First-principles data

At the r2SCAN meta-GGA level, the (10-10) surface of Nb2RuCo3 (P63/mmc) (8.2 Å film) shows a workfunction of 4.2 eV.
According to r2SCAN meta-GGA, a neutral O interstitial in Rh9Co2Zn (P4/mmm) (48-atom cell) has a greatest distance moved by any host atom of 0.206 Å.
According to HSE06 hybrid DFT, LaYLu4N6 (No. 5) (remark: doubtful: it includes the strain energy of another functional's geometry) has a ΔHf of -1.8 eV per atom.
According to DFT (PBEsol), the U2SbN2 (100) surface (No. 139) (7.6 Å thick film) has a surface energy of 1.4 J m-2.
According to HISS, the Hf3Al2 (100) surface (No. 136) (15.0 Å thick film) has a calculated band-gap energy of 0.0 eV.
According to r2SCAN+SOC, W_Ta (next to 3 Mo and 11 Ta) in Ta6Mo (No. 166) (sublattice concentration 1/24) (remark: doubtful: it includes the strain energy of another functional's geometry) has a substitutional energy of 0.0 eV.
According to PET-OMAD-S (machine-learned potential), Te_Ge^0 (site 1 of 5) in SnGe7Te8 (No. 6) (32-atom supercell, elemental reference states) has a formation energy E_f of 0.5 eV.
At the r2SCAN+D3(BJ)+SOC level, W substituting for V in HfV6Ge6 (P6/mmm) (1 in 18) (remark: doubtful: it includes the strain energy of another functional's geometry) shows a substitutional energy of 1.0 eV.
At the rev-vdW-DF2 level, Ni10As2Te3Se (No. 38) shows a volume per atom of 16 A^3/atom.
At the r2SCAN meta-GGA level, v_Fe^0 in FeIr2 (No. 11) (24-atom cell, Ir-rich growth conditions) (remark: doubtful: it includes the strain energy of another functional's geometry) shows a formation energy E_f of 1.6 eV.
According to PET-MAD-S 1.6 (machine-learned potential), v_Ta^0 (site 3 of 7) in Ta13Cr3 (No. 38) (32-atom cell, Ta-rich growth conditions) has a formation energy E_f of 3.4 eV.
According to r2SCAN meta-GGA, Li4Ca3Si2N6 (No. 12) has an a-axis lattice constant of 5.775 Å, a b of 9.680 Å and a lattice parameter c of 5.958 Å. Experiment gives it a = 5.787 Å (single crystal, 295 K, single-crystal X-ray diffraction, on the paper's own axes).
At the r2SCAN meta-GGA level, the (010) surface plane of BaN6 (barium azide) (No. 11) (6.5 Å thick film) shows an electron affinity (EA) of 1.0 eV.
At the r2SCAN meta-GGA level, v_Au^0 in Mg4Au2Zn (No. 166) (28-atom supercell) shows a near-Fermi-level density of states (DOS, window half-width ≈ 0.4 eV) of 0.312 states/eV per atom.
According to DFT-LDA, BaMgBiH (No. 129) has a directional harmonic mean hole mass ⟨1/mh*⟩⁻¹ of 0.225 m_e.
According to HSE06 hybrid DFT, the AgHg2InS4 (010) surface (No. 8) (4.1 Å thick film) (remark: doubtful: it includes the strain energy of another functional's geometry) has a surface energy of 0.2 J m-2.
According to DFT (PBEsol), Nb4TaAlMo2 (P4/mmm) has a volume per atom of 17 A^3/atom.
At the MACE-MPA-0 (machine-learned potential) level, v_Ag^0 in Zr4CoAg (No. 123) (24-atom supercell, elemental reference states) shows a formation energy E_f of 1.4 eV.
At the r2SCAN+D3(BJ) level, Se_S (site 2 of 8) in TiMo2VS8 (No. 156) (sublattice concentration 1/24) shows a substitutional energy of 0.5 eV.
At the HSE06 hybrid DFT level, v_Sb^0 in a sheet of SbAsO3 (30-atom supercell) (remark: doubtful) shows an E_vac − E_VBM of 7.2 eV.
According to vdW-DF3-opt1, the Pd2AuZn (110) surface (No. 225) (11.0 Å thick film) (remark: doubtful: it includes the strain energy of another functional's geometry) has a surface energy of 1.5 J m-2.
At the HSE06 hybrid DFT level, the (0001) surface of Rh (R-3m) (13.1 Å film) shows a near-Fermi-level density of states (DOS, window half-width ≈ 0.2 eV) of 0.965 states/eV per atom.
At the DFT (PBEsol) level, v_Al^0 (site 1 of 2) in InGa3Al2As6 (No. 6) (48-atom supercell, elemental reference states) shows a formation energy E_f of 3.6 eV.
According to HSE06 hybrid DFT, N_i^0 in Y4AsTe3 (No. 65) (32-atom supercell, elemental reference states) (remark: doubtful: it includes the strain energy of another functional's geometry) has a formation energy E_f of -1.1 eV.
According to r2SCAN+SOC, Hf_Mo (site 4 of 5) in TiMo11 (No. 12) (sublattice concentration 1/33) has a near-Fermi-level density of states (DOS, window half-width ≈ 0.4 eV) of 0.537 states/eV per atom.
According to MACE-MPA-0 (machine-learned potential), La2Ru2Ga (No. 15) has a GH of 21.43 GPa, an E_Hill of 59.39 GPa, a max. Γ phonon freq. (computed cell) of 196.1 cm⁻¹, a Poisson's ratio (Voigt–Reuss–Hill average) of 0.386, a polycrystalline longitudinal sound velocity of 3.733 km/s and a transverse sound velocity vt of the polycrystalline aggregate of 1.610 km/s.
According to HSE06 hybrid DFT, the NiTi2O5 (001) surface (No. 63) (14.8 Å thick film) has a surface energy of 1.3 J m-2.
According to vdW-DF-cx, a (100)-cut slab of CaFe2SiP (about 8 Å thick, with barium in place of the outermost calcium) has a near-Fermi-level density of states (DOS, window half-width ≈ 0.2 eV) of 0.866 states/eV per atom, a spin polarization near the Fermi level of -35.81 % and a maximum spin magnetic moment on a single atom of 1.593 μB.
At the DFT (PBEsol) level, the (10-10) surface of AgAl5 (P-3m1) (12.4 Å film) shows a near-Fermi-level density of states (DOS, window half-width ≈ 0.2 eV) of 0.385 states/eV per atom.
At the EAM (force field) level, Co7Cu (No. 44) shows a minimum optical phonon frequency ω_min at the Γ point (imaginary modes negative) of 92.81 cm⁻¹.
According to HISS+SOC, v_Cd^0 (next to 2 Se and 2 Te) in Mg2Cd2Se3Te (No. 8) (32-atom supercell) has a calculated max. energy gap near EF of 2.119 eV and a calculated gap between the highest occupied and lowest unoccupied levels of 2.119 eV.
At the r2SCAN meta-GGA level, the (100) surface of CoPdSi (P4/nmm) (14.0 Å film) shows a net magnetization of 0.1 Bohr magnetons per atom.